Calculated properties

WC-type niobium nitride, -3% [11-20] uniaxial strain by r²SCAN -> volume 10.7 Å³ per atom [measured: unstrained NbN (P-6m2): volume = 10.44 Å³/atom (diffraction)]
monoclinic CsHSe in #6 by r2SCAN+rVV10 -> volume 28.4 Å³ per atom
rhombohedral Ag4CaSb2 in #166 by HSE12s+SOC -> volume 22.8 Å³ per atom
monoclinic In2GaAlP4 in #8, biaxially strained by -3.6% in the (100) plane by PET-OMat-S (machine-learned potential) -> volume 22.3 Å³ per atom